First-principles data

GGA-PBEsol gives La-substituted wurtzite Al0.75Sc0.25N (16.7% cation-site substitution) ((0001) film at -3% biaxial strain, one quasi-random Al28Sc12La8N48 cell) (remark: not checked against measurements) a unit-cell dimension a of 3.266 Å and a c-axis lattice parameter of 5.349 Å.

Measurements on Al3Pd2 (P-3m1) find a = 4.216, c = 5.166 Å (hexagonal, X-ray diffraction). RPBE predicts that delta-Al3Pd2 has a length of lattice vector a of 4.2769 Å and a c-axis lattice parameter of 5.238 Å.

DFT-LDA gives polar orthorhombic (Pca21) ZrO2 with 6.25% Ge on the cation sites, the dopants filling adjacent cation planes in turn, normal to the b axis (stress-free, Zr30Ge2O64 cell) (remark: not checked against measurements) a unit-cell dimension a of 5.219 Å, a lattice constant b of 5.009 Å and a c-axis lattice parameter of 5.026 Å.

r2SCAN+rVV10 predicts that rutile-type TiO2 with 2 Ta on the Ti sublattice and 2 N on the O sublattice per 8-formula-unit cell (lowest arrangement found, stress-free, space group P1, the ideal rutile cell's axes a ≤ b) (remark: not checked against measurements) has a length of lattice vector a of 4.646 Å, a lattice parameter b of 4.647 Å, a c-axis lattice constant of 2.993 Å, a V/f.u. of 32.31 Å^3 and a maximum absolute deviation of the lattice angles α, β, γ from 90° of 0.1 degrees.

r²SCAN gives Lu-doped rocksalt GaN with 4.17% of the cation sites substituted (stress-free, one quasi-random Ga46Lu2N48 cell) (remark: not checked against measurements) a unit-cell dimension a of 4.247 Å.

DFT-LDA gives vacancy-compensated Be-substituted B1-Al0.75Sc0.25N (dopant cation fraction 6.25%, 2.08% of N sites empty) (stress-free, one quasi-random Al33Sc12Be3N47 cell) (remark: not checked against measurements) a unit-cell dimension a of 4.135 Å.

r2SCAN+rVV10 gives polar orthorhombic ZrO2 (space group Pca2_1) with 6.25% of the cations replaced by Sc and 3.12% by Mo (stress-free, one quasi-random Zr29Sc2MoO64 cell) (remark: not checked against measurements) a unit-cell dimension a of 5.268 Å, a lattice constant b of 5.049 Å and a c-axis lattice parameter of 5.076 Å.

DFT-LDA predicts that Pca2₁ HfO2 with 12.5% Al on cation sites, compensated by vacancies on 3.12% of O sites ((001) film at -2% biaxial strain, one quasi-random Hf28Al4O62 cell) (remark: not checked against measurements; a more distorted form of the stress-free polar phase is lower) has a unit-cell dimension a of 5.079 Å, a lattice constant b of 4.838 Å and a c-axis lattice parameter of 5.037 Å.

r²SCAN predicts that polar orthorhombic (Pca21) Hf0.5Zr0.5O2 with Sc on 6.25% of the cation sites and compensating vacancies on 1.56% of the O sites ((001) film at -1% biaxial strain, one quasi-random Hf15Zr15Sc2O63 cell) (remark: not checked against measurements) has a unit-cell dimension a of 5.204 Å, a lattice constant b of 5.000 Å and a c-axis lattice parameter of 5.120 Å.

r²SCAN gives rock salt AlN with Zn on 25% of the cation sites and W on 8.33% of the cation sites (stress-free, one quasi-random Al32Zn12W4N48 cell) (remark: not checked against measurements) a unit-cell dimension a of 4.154 Å.

DFT-LDA predicts that polar orthorhombic (Pca21) Hf0.5Zr0.5O2 with Gd on 3.12% of the cation sites and Ta on 3.12% of the cation sites (stress-free, one quasi-random Hf15Zr15GdTaO64 cell) (remark: not checked against measurements) has a unit-cell dimension a of 5.203 Å, a lattice constant b of 5.005 Å and a c-axis lattice parameter of 5.022 Å.

GGA-PBEsol predicts that wurtzite-type AlN with calcium substituted on 16.7% and silicon on 16.7% of the cation sites ((0001) film at -2% biaxial strain, one quasi-random Al32Ca8Si8N48 cell) (remark: not checked against measurements) has a unit-cell dimension a of 3.124 Å and a c-axis lattice parameter of 5.152 Å.

r2SCAN+rVV10 gives Mg-substituted ZnO in the layered hexagonal phase, kept flat, with Mg at 16.7% cation-site occupancy (clamped to the wurtzite phase's (0001) plane at +2% biaxial strain, one quasi-random Zn40Mg8O48 cell) (remark: not checked against measurements) a unit-cell dimension a of 3.296 Å and a c-axis lattice parameter of 4.621 Å.

r2SCAN+rVV10 predicts that a rutile cell of 16 TiO2 formula units with 2 Ti replaced with Al and 1 O atom removed (lowest arrangement found, (110) film strained 50% of the way to the lattice of RuO2, space group Cm, the ideal rutile cell's axes a ≤ b) (remark: not checked against measurements; the rutile cell can't hold a distortion that may lower it; for one orientation of the dopants) has a length of lattice vector a of 4.521 Å, a lattice parameter b of 4.521 Å, a c-axis lattice constant of 3.023 Å, a V/f.u. of 30.90 Å^3 and a maximum absolute deviation of the lattice angles α, β, γ from 90° of 1.2 degrees.

Experiment gives CaCo2Si2 (I4/mmm) a = 3.916, c = 9.918 Å (X-ray diffraction). r²SCAN gives CaCo2Si2 (I4/mmm) a length of lattice vector a of 3.866 Å and a c-axis lattice parameter of 9.881 Å.

Measurements on PtSrAs (P63/mmc) find a = 4.244, c = 8.989 Å (powder X-ray diffraction). r²SCAN gives PtSrAs (P63/mmc) a length of lattice vector a of 4.262 Å and a c-axis lattice parameter of 9.034 Å.

r²SCAN predicts that (Ca, Ti) co-doped layered hexagonal AlN with 25% Ca and 25% Ti on the cation sites, layers held flat (stress-free, one quasi-random Al24Ca12Ti12N48 cell) (remark: not checked against measurements) has a unit-cell dimension a of 3.511 Å and a c-axis lattice parameter of 4.395 Å.

r²SCAN predicts that polar orthorhombic (Pca21) ZrO2 with Sr on 3.12% of the cation sites and compensating vacancies on 1.56% of the O sites ((001) film at -3% biaxial strain, one quasi-random Zr31SrO63 cell) (remark: not checked against measurements) has a unit-cell dimension a of 5.138 Å, a lattice constant b of 4.925 Å and a c-axis lattice parameter of 5.226 Å.

GGA-PBEsol predicts that La-substituted Al0.75Sc0.25N in the layered hexagonal phase, kept flat, with La at 8.33% cation-site occupancy (clamped to the wurtzite phase's (0001) plane at +3% biaxial strain, one quasi-random Al32Sc12La4N48 cell) (remark: not checked against measurements) has a unit-cell dimension a of 3.396 Å and a c-axis lattice parameter of 4.493 Å.

DFT-LDA predicts that polar orthorhombic (Pca21) ZrO2 with Ce on 6.25% of the cation sites ((001) film at +2% biaxial strain, one quasi-random Zr30Ce2O64 cell) (remark: not checked against measurements) has a unit-cell dimension a of 5.334 Å, a lattice constant b of 5.144 Å and a c-axis lattice parameter of 4.990 Å.

DFT-LDA predicts that polar orthorhombic (Pca2_1) ZrO2, Sn on 6.25% of cation sites, uncompensated O vacancies on 1.56% of O sites (stress-free, one quasi-random Zr30Sn2O63 cell) (remark: not checked against measurements) has a unit-cell dimension a of 5.224 Å, a lattice constant b of 5.008 Å and a c-axis lattice parameter of 5.042 Å.

GGA-PBEsol predicts that polar orthorhombic HfO2 (space group Pca2_1) with 3.12% of the cations replaced by Si and 3.12% by Ti (stress-free, one quasi-random Hf30SiTiO64 cell) (remark: not checked against measurements) has a unit-cell dimension a of 5.243 Å, a lattice constant b of 4.995 Å and a c-axis lattice parameter of 5.022 Å.

GGA-PBEsol gives B1-phase GaN with Mg occupying 25% and Hf occupying 25% of cation sites (stress-free, one quasi-random Ga24Mg12Hf12N48 cell) (remark: not checked against measurements) a unit-cell dimension a of 4.352 Å.

DFT-LDA gives zb-AlN:Zn,Si with Zn on 4.17% and Si on 4.17% of cation sites (stress-free, one quasi-random Al44Zn2Si2N48 cell) (remark: not checked against measurements) a unit-cell dimension a of 4.341 Å.

DFT-LDA predicts that perovskite SrTiO3 with 1 Al for Ti and 1 Ta for Ti in 4 formula units (lowest arrangement found, stress-free, space group P4/m, pseudocubic axes a ≤ b ≤ c) (remark: not checked against measurements) has a length of lattice vector a of 3.833 Å, a lattice parameter b of 3.833 Å, a c-axis lattice constant of 3.886 Å, a V/f.u. of 57.08 Å^3 and an average cation–anion–cation bond angle between linked octahedra of 171.5 degrees.

Measurements on ScAl3 (Pm-3m) find a = 4.103 Å (L12 ordered cubic, 300 K). GGA-PBEsol predicts that L12 ScAl3 has a length of lattice vector a of 4.0712 Å.

r²SCAN predicts that polar orthorhombic ZrO2 (space group 29) with a cation-site Ti fraction of 6.25% ((111) film at -2% biaxial strain, one quasi-random Zr30Ti2O64 cell) (remark: not checked against measurements) has a unit-cell dimension a of 5.232 Å, a lattice constant b of 5.015 Å and a c-axis lattice parameter of 5.048 Å.

r2SCAN+rVV10 gives (Mg, Si) co-doped layered hexagonal AlN with 16.7% Mg and 16.7% Si on the cation sites, layers held flat (stress-free, one quasi-random Al32Mg8Si8N48 cell) (remark: not checked against measurements) a unit-cell dimension a of 3.302 Å and a c-axis lattice parameter of 4.143 Å.

GGA-PBEsol predicts that Lu-substituted wurtzite AlN (33.3% cation-site substitution) ((0001) film at +3% biaxial strain, one quasi-random Al32Lu16N48 cell) (remark: not checked against measurements) has a unit-cell dimension a of 3.417 Å and a c-axis lattice parameter of 4.905 Å.

r2SCAN+rVV10 predicts that Ga-substituted Al0.75Sc0.25N in the layered hexagonal phase, kept flat, with Ga at 8.33% cation-site occupancy (stress-free, one quasi-random Al32Sc12Ga4N48 cell) has a unit-cell dimension a of 3.397 Å and a c-axis lattice parameter of 4.280 Å.

GGA-PBEsol predicts that Heusler AlScPd2 (remark: the lattice has imaginary phonons at 295 K in one or more functionals) has a length of lattice vector a of 6.3041 Å.

In the lab, AlNiY (P-62m) shows a = 7.045, c = 3.845 Å (hexagonal ZrNiAl type, 300 K, powder XRD). r²SCAN gives AlNiY (P-62m) a length of lattice vector a of 6.969 Å and a c-axis lattice parameter of 3.863 Å.